Calculated properties

Formula & Symmetry & observed & Theory & Remark & Result \\
\hline
olivine-type lithium cobalt arsenate & - & - & r²SCAN+U & - & nearest neighbours (As–O) 1.67 Å; nearest neighbours (Co–O) 2.06 Å; nearest neighbours (Li–O) 2.11 Å \\
VRh5 & Cmmm & - & r2SCAN & - & field gradient Vzz (V) 1.09 ×10²¹ V/m²; field gradient's asymmetry (V) 0.67; quadrupole coupling size (V) 1.37 MHz; highest NQR line (V) 0.279 MHz \\
NaTlIn₂I₈ & I4̄m2 & - & r²SCAN+rVV10 & - & mean Bader charge (Na) 0.90 e; mean Bader charge (Tl) 0.64 e; mean Bader charge (In) 1.16 e; mean Bader charge (I) -0.48 e \\
TiMnRuSn & I-4m2 & - & r2SCAN & - & mean Bader charge (Ti) 1.27 e; mean Bader charge (Mn) 0.26 e; mean Bader charge (Ru) -1.35 e; mean Bader charge (Sn) -0.19 e \\
FeB-type YbAg & - & volume 26.72 Å³/atom (diffraction) & r2SCAN & - & volume 25 Å³/atom \\
Co₂PdSe₆ & C2/m & - & r²SCAN+rVV10 & elastically unstable & density 6.54 g/cm³ \\
Au₃AlBi₂ & Pm & - & r2SCAN & - & elastic constant (C46) -13.7 GPa \\
MgNi4Au & F-43m & - & r2SCAN & - & site moments (Ni) 0.49 μB \\
MnPd3Cu2 & P-3m1 & - & r2SCAN & - & log moment slope with log volume 0.14; hydrostatic bulk modulus 161 GPa \\
Ta₄Nb₃ & R3̄m & - & r2SCAN & - & shear modulus 52.9 GPa; Young's modulus 145 GPa; Poisson ratio 0.37; density 13.2 g/cm³; hydrostatic bulk modulus 191 GPa; universal anisotropy index 0.05 \\
CaLu₂S₄ & Pnma & - & r2SCAN & - & electron density of states mass 0.54 m_e; effective density of conduction states at 300 K 9.9e+18 per cm³; distance to the next conduction band 0.30 eV; hole mass 0.76 m_e; hole density of states mass 1.2 m_e; effective density of valence states at 300 K 3.2e+19 per cm³ \\
Ba₆BiTe₂I₃ & C2/m & - & r²SCAN+rVV10 & - & electrons per atom (filled shells, Ba 5p) 6.0; band centre from the Fermi level (filled shells, Ba 5p) -15.03 eV; electrons per atom (filled shells, Bi 6s) 1.8; band centre from the Fermi level (filled shells, Bi 6s) -10.53 eV; electrons per atom (filled shells, Bi 6p) 5.0; band centre from the Fermi level (filled shells, Bi 6p) -2.03 eV \\